Calculated properties

With DFT-r2SCAN, we obtain for ThBaI<sub>6</sub> in R-3 a net spin moment of 0.00 μB/atom.
With DFT-r2SCAN, we obtain for RbInGa2 in C2 a crystal density of 5.03 g/cm³ and an atomization energy per atom of 2.43 eV atom⁻¹.
With r2SCAN+rVV10, we obtain for Bi2MgI2 in R-3m a crystal density of 6.22 g/cm³, an energy relative to the most stable decomposition products of 53 meV atom⁻¹ and an atomization energy per atom of 2.64 eV atom⁻¹.
With r2SCAN+rVV10, we obtain for Bi<sub>3</sub>Tm<sub>2</sub>Tl<sub>5</sub>Te<sub>10</sub> in C2/m a crystal density of 7.80 g/cm³ and an energy relative to the most stable decomposition products of 29 meV atom⁻¹.
Calculations on BiZnCs in P6<sub>3</sub>/mmc with r2SCAN+rVV10 yield a ΔH<sub>f</sub> of -0.38 eV atom⁻¹.
With DFT-r2SCAN, we obtain for RbCrF3 in Pm-3m a net spin moment of 0.80 μB/atom.
Calculations on KCsH<sub>2</sub> in P3m1 with r2SCAN+rVV10 yield a net spin moment of 0.00 μB/atom.
With DFT-r2SCAN, we obtain for Pd3Se2S4 in C2/c a crystal density of 4.94 g/cm³, an energy relative to the most stable decomposition products of 23 meV atom⁻¹ and an atomization energy per atom of 3.56 eV atom⁻¹.
With r2SCAN+U, we obtain for VP2O7 in P21 a volume per atom of 12.6 Å³/atom. Measurements on it find a volume of 12.38 Å³/atom (diffraction).
Calculations on MgI<sub>2</sub>O<sub>7</sub> in C2 with DFT-r2SCAN yield an energy relative to the most stable decomposition products of 128 meV atom⁻¹ and an atomization energy per atom of 3.17 eV atom⁻¹.
Calculations on Mo<sub>3</sub>B in Cmcm with DFT-r2SCAN yield a volume per atom of 13.1 Å³/atom.
With DFT-PBE, we obtain for Al<sub>3</sub>ZnCo<sub>4</sub> in Im-3m (compare: mixture) a DFT-PBE energy gap E<sub>g</sub> of 0.00 eV.
Calculations on wolframite-type InVO4 in P2/c with DFT-r2SCAN yield a ΔH<sub>f</sub> of -2.22 eV atom⁻¹.
Calculations on VAgP<sub>2</sub>Se<sub>6</sub> in C2 with r2SCAN+rVV10 yield an exfoliation energy of 15.3 meV Å⁻².
Calculations on K2NiF4-type Ca2GeO4 in I4/mmm with DFT-HSE06 yield a calculated E<sub>g</sub> of 5.09 eV.
Calculations on Mg<sub>5</sub>SrP<sub>4</sub> in I-4m2 with LAK yield a ΔH<sub>f</sub> of -0.84 eV atom⁻¹.